First-principles data

3R-CuGaO₂, pressurized to 5 GPa / r2SCAN meta-GGA / lattice constant a: 2.930 Å / lattice constant c: 17.08 Å / density: 6.483 g/cm³ / mean distance to the nearest neighbour: 1.870 Å / shortest distance from O to its first shell of neighbours: 1.837 Å / longest distance from O to its first shell of neighbours: 1.970 Å [measured: CuGaO2 (R-3m) at ambient pressure: density = 6.034 g/cm³ (X-ray); CuGaO2 (delafossite, R-3m) at ambient pressure: a = 2.977, c = 17.171 Å]
AsCaMgPSr (space group Cmc2₁, no. 36), pressurized to 1.5 GPa / HSE06 hybrid DFT / lattice constant a: 4.285 Å / lattice constant b: 16.51 Å / lattice constant c: 7.122 Å / density: 3.401 g/cm³ / mean distance to the nearest neighbour: 2.736 Å / shortest distance from Sr to its first shell of neighbours: 3.053 Å
TiAg (space group P4/mmm) / r2SCAN meta-GGA / lattice constant a: 2.812 Å / lattice constant c: 4.243 Å / density: 7.706 g/cm³ / mean distance to the nearest neighbour: 2.812 Å / mean distance from Ag to its 12 nearest neighbours: 2.876 Å [measured: a = 2.902, c = 4.077 Å (diffraction)]
CdPb₂STe₂ (space group P3̄m1, no. 164) / r2SCAN meta-GGA / lattice constant a: 4.390 Å / lattice constant c: 10.68 Å / density: 7.588 g/cm³ / mean distance to the nearest neighbour: 3.027 Å
Mg2ZnO3 (space group P-6m2), +2% biaxial strain in the (0001) plane / r2SCAN meta-GGA / lattice constant a: 3.545 Å / lattice constant c: 12.52 Å / density: 3.948 g/cm³ / mean distance to the nearest neighbour: 2.047 Å / shortest distance from Mg to its first shell of neighbours: 2.047 Å / longest distance from Mg to its first shell of neighbours: 2.094 Å
Ga7AlP8 (space group R3m) / r2SCAN meta-GGA / lattice constant a: 3.858 Å / lattice constant c: 75.57 Å / density: 3.901 g/cm³ / mean distance to the nearest neighbour: 2.361 Å
CGe₄Sn (space group I4̄m2, no. 119), (001) in-plane biaxial strain of -0.75% / r2SCAN meta-GGA / lattice constant a: 3.817 Å / lattice constant c: 16.84 Å / density: 5.704 g/cm³ / mean distance to the nearest neighbour: 2.316 Å / shortest distance from C to its first shell of neighbours: 2.178 Å / longest distance from C to its first shell of neighbours: 2.178 Å
Lu2C3N6 (space group R32) / r2SCAN meta-GGA / lattice constant a: 6.222 Å / lattice constant c: 14.92 Å / density: 4.679 g/cm³ / mean distance to the nearest neighbour: 1.412 Å / mean distance from Lu to its 6 nearest neighbours: 2.305 Å [measured: a = 6.273, c = 14.681 Å (293 K, diffraction)]
MgScCuZn (space group F-43m) / r2SCAN meta-GGA / lattice constant a: 6.437 Å / density: 4.935 g/cm³ / mean distance to the nearest neighbour: 2.787 Å
GaI₄Na₃ (space group I4/mmm, no. 139) / r2SCAN meta-GGA / lattice constant a: 6.499 Å / lattice constant c: 13.02 Å / density: 3.903 g/cm³ / mean distance to the nearest neighbour: 3.232 Å / mean distance from Na to its 6 nearest neighbours: 3.246 Å
Ga2SeTe2 (space group Cc) / r2SCAN meta-GGA / lattice constant a: 12.45 Å / lattice constant b: 7.106 Å / lattice constant c: 7.970 Å / density: 5.188 g/cm³ / mean distance to the nearest neighbour: 2.474 Å / β of the conventional cell: 120.7 °
MoTaW₄ (space group P1̄, no. 2) / r2SCAN meta-GGA / lattice constant a: 4.504 Å / lattice constant b: 5.278 Å / lattice constant c: 5.283 Å / density: 17.36 g/cm³ / mean distance to the nearest neighbour: 2.744 Å / mean distance from Ta to its 8 nearest neighbours: 2.768 Å
ilmenite-type O₃SiZn (space group R3̄, no. 148), pressurized to 5 GPa / r2SCAN meta-GGA / lattice constant a: 4.720 Å / lattice constant c: 13.63 Å / density: 5.360 g/cm³ / mean distance to the nearest neighbour: 1.800 Å / shortest distance from Si to its first shell of neighbours: 1.760 Å / longest distance from Si to its first shell of neighbours: 1.805 Å [measured: O3SiZn (ilmenite, R-3) at ambient pressure: a = 4.746, c = 13.757 Å, density = 5.253 g/cm³ (X-ray density, powder X-ray diffraction)]
BaLaS₂ (space group C2/m, no. 12) / r2SCAN meta-GGA / lattice constant a: 7.434 Å / lattice constant b: 4.296 Å / lattice constant c: 7.609 Å / density: 4.921 g/cm³ / mean distance to the nearest neighbour: 3.014 Å / mean distance from S to its 6 nearest neighbours: 3.066 Å
Ba2Sr3Pd (space group C2/m) / r2SCAN meta-GGA / lattice constant a: 7.531 Å / lattice constant b: 22.54 Å / lattice constant c: 4.508 Å / density: 3.488 g/cm³ / mean distance to the nearest neighbour: 3.492 Å / mean distance from Pd to its 6 nearest neighbours: 3.038 Å
ClHPbSe (space group C2/m, no. 12), (001) in-plane biaxial strain of -1.5% / r2SCAN+rVV10 / lattice constant a: 10.89 Å / lattice constant b: 4.219 Å / lattice constant c: 9.441 Å / density: 5.458 g/cm³ / mean distance to the nearest neighbour: 2.110 Å / shortest distance from Pb to its first shell of neighbours: 2.752 Å
AlCu₆Zn (space group P6̄m2, no. 187) / r2SCAN meta-GGA / lattice constant a: 5.136 Å / lattice constant c: 4.194 Å / density: 8.208 g/cm³ / mean distance to the nearest neighbour: 2.554 Å
BrH phase III (space group Cmc2₁, no. 36), pressurized to 0.5 GPa / HSE06+D3 / lattice constant a: 6.318 Å / lattice constant b: 5.219 Å / lattice constant c: 5.490 Å / density: 2.969 g/cm³ / mean distance to the nearest neighbour: 1.441 Å / shortest distance from H to its first shell of neighbours: 1.441 Å [measured: BrH (Cmc21): a = 6.12, b = 5.44, c = 5.614 Å (diffraction, on the paper's own axes); BrH (cubic, Fm-3m) at ambient pressure: density = 2.78 g/cm³ (100 K)]
Mg₃O₈Si₂Zn (space group R3̄m, no. 166) / r2SCAN meta-GGA / lattice constant a: 5.736 Å / lattice constant c: 13.90 Å / density: 4.056 g/cm³ / mean distance to the nearest neighbour: 1.778 Å
FMgO₄Ru (space group C2/m, no. 12) / DFT (PBEsol) (remark: doubtful) / lattice constant a: 8.386 Å
Al₃InN₄ (space group R3m, no. 160) / DFT (PBEsol) / lattice constant a: 3.193 Å / lattice constant c: 31.66 Å / density: 4.487 g/cm³ / mean distance to the nearest neighbour: 1.912 Å / shortest distance from In to its first shell of neighbours: 2.068 Å / longest distance from In to its first shell of neighbours: 2.166 Å
β-C₂H₂O₄, pressurized to 2 GPa / r2SCAN+D3(BJ) / lattice constant a: 5.228 Å / lattice constant b: 5.620 Å / lattice constant c: 5.166 Å / density: 2.219 g/cm³ / mean distance to the nearest neighbour: 1.119 Å / shortest distance from O to its first shell of neighbours: 1.015 Å [measured: C2H2O4 (P21/c): a = 5.317, b = 5.944, c = 5.399 Å (single crystal, 156 K, single-crystal X-ray diffraction, on the paper's own axes)]
AlNbO₆Pb₂ (space group Pmm2, no. 25) / HSE06 hybrid DFT / lattice constant a: 3.915 Å / lattice constant b: 7.804 Å / lattice constant c: 4.010 Å / density: 8.543 g/cm³ / mean distance to the nearest neighbour: 2.018 Å
Ti3In (space group I4/mmm), -1% uniaxial strain along [001] / r2SCAN meta-GGA / lattice constant a: 4.064 Å / lattice constant c: 8.683 Å / density: 5.984 g/cm³ / mean distance to the nearest neighbour: 2.874 Å / shortest distance from Ti to its first shell of neighbours: 2.874 Å / longest distance from Ti to its first shell of neighbours: 2.973 Å
CdHgSSe₃Zn₂ (space group Cm, no. 8), (001) in-plane biaxial strain of -1.5% / HSE06 hybrid DFT / lattice constant a: 13.55 Å / lattice constant b: 4.054 Å / lattice constant c: 7.299 Å / density: 5.972 g/cm³ / mean distance to the nearest neighbour: 2.461 Å / shortest distance from Zn to its first shell of neighbours: 2.391 Å
InPY₂ (space group C2/m, no. 12) / DFT (PBEsol) / lattice constant a: 6.677 Å / lattice constant b: 3.855 Å / lattice constant c: 8.165 Å / density: 5.316 g/cm³ / mean distance to the nearest neighbour: 2.858 Å / mean distance from In to its 6 nearest neighbours: 3.227 Å
S₃Se₅W₄ (space group P3m1, no. 156), (0001) in-plane biaxial strain of +2.4% / r2SCAN+D3(BJ) / lattice constant a: 3.325 Å / lattice constant c: 25.42 Å / density: 8.367 g/cm³ / mean distance to the nearest neighbour: 2.486 Å / shortest distance from Se to its first shell of neighbours: 2.534 Å / longest distance from Se to its first shell of neighbours: 2.541 Å
In3AlAs2Sb2 (space group Pmm2), +2% uniaxial strain along [010] / r2SCAN meta-GGA / lattice constant a: 4.394 Å / lattice constant b: 4.506 Å / lattice constant c: 12.30 Å / density: 5.213 g/cm³ / mean distance to the nearest neighbour: 2.671 Å / shortest distance from Sb to its first shell of neighbours: 2.686 Å
CdGeO₄Pb (space group Pmc2₁, no. 26), (100) in-plane biaxial strain of -0.8% / r2SCAN meta-GGA / lattice constant a: 3.314 Å / lattice constant b: 9.848 Å / lattice constant c: 5.931 Å / density: 7.827 g/cm³ / mean distance to the nearest neighbour: 2.083 Å / shortest distance from Ge to its first shell of neighbours: 1.887 Å
AsIn₅NP₃ (space group Imm2, no. 44), -2% [100] uniaxial strain / r2SCAN meta-GGA / lattice constant a: 4.095 Å / lattice constant b: 4.013 Å / lattice constant c: 28.78 Å / density: 5.308 g/cm³ / mean distance to the nearest neighbour: 2.457 Å / shortest distance from N to its first shell of neighbours: 2.262 Å
Br₂ClSi (space group C2/m, no. 12), pressurized to 1 GPa / HSE06+D3 / lattice constant a: 6.284 Å / lattice constant b: 11.29 Å / lattice constant c: 7.223 Å / density: 3.005 g/cm³ / mean distance to the nearest neighbour: 2.109 Å / shortest distance from Cl to its first shell of neighbours: 2.028 Å
AgPd₅Te (space group P4/mmm, no. 123) / r2SCAN meta-GGA / lattice constant a: 4.033 Å